We ran DFT (PBEsol) on zircon-type cerium(IV) silicate and found that its V/N is 12.6 A^3/atom. In experiments on it, the volume is 12.49 Å³/atom (diffraction).
When a neutral Zn-on-Ag antisite defect (Zn_Ag) in Ag2IrZn5 (C2/m, #12) (32-atom cell, from the pure elements) is calculated with vdW-DF-cx (remark: doubtful: it includes the strain energy of another functional's geometry), the ΔE_f is 0.11 eV.
We ran DD-PBE0 on a neutral vacant Sb site (Va_Sb) (site 1 of 4) in Al5In2Sb7 (Imm2, #44) (28-atom cell) (remark: doubtful: a missing or small moment may come from starting with too little spin, or none) and found that its calculated highest occupied to lowest unoccupied eigenvalue gap is 0.000 eV, its net magnetic moment of the simulation cell (spin only) is 0.000 Bohr magnetons and its maximum local spin moment is 0.000 Bohr magnetons.
We ran HSE12 on magnesium germanium phosphide (MgGeP2) (I-42d, #122) and found that its calculated width of the largest electronic gap close to E_F is 2.335 eV and its calculated highest occupied to lowest unoccupied eigenvalue gap is 2.335 eV. Experiment gives MgGeP2 (sphalerite, F-43m) a band gap of 2.0 eV.
When CSi4 (Imm2) is calculated with r2SCAN+rVV10 (remark: doubtful: it includes the strain energy of another functional's geometry), the formation energy is 0.13 eV atom⁻¹.
When the (010) facet of BaCl4Pd (Pbcn, #60) (18.6 Å film) is calculated with r2SCAN+D3(BJ), the γ_surf is 0.34 J/m^2.
When a neutral C vacancy (next to 3 Hf and 3 Nb) in Hf2TaNb3C6 (P-3m1) (48-atom cell, from the pure elements) is calculated with r2SCAN+SOC (remark: doubtful), the ΔE_f is 1.10 eV.
When a Pt-for-Ni substitution (Pt_Ni) in Fe2Hf3Ni (P4/mmm, #123) (1 in 4) is calculated with DFT (PBEsol) (remark: doubtful: the average over energy may be far from the value at the Fermi level itself, and can even change the other way), the density of states within about 0.4 eV of the Fermi energy is 0.804 states/eV per atom.
When the (010) facet of Au3GaSn (P21/m, #11) (6.3 Å film) is calculated with DFT (PBEsol), the γ_surf is 0.81 J/m^2.
When Fe2Si3 (P-3m1, #164) is calculated with DFT-LDA, the density of states within about 0.4 eV of the Fermi energy is 0.633 states/eV per atom.
We ran DFT-LDA on an As-for-S substitution (As_S) (site 2 of 4) in In5RbS8 (C2/m, #12) (12.5% As) (remark: doubtful) and found that its net magnetic moment of the simulation cell (spin only) is 0.332 Bohr magnetons and its maximum local spin moment is 0.098 Bohr magnetons.
When Cd2MgO6Sn3 (P1, #1) is calculated with r2SCAN+D3(BJ), the a is 5.460 angstrom, the unit cell dimension b is 5.476 angstrom and the unit cell dimension c is 7.746 angstrom.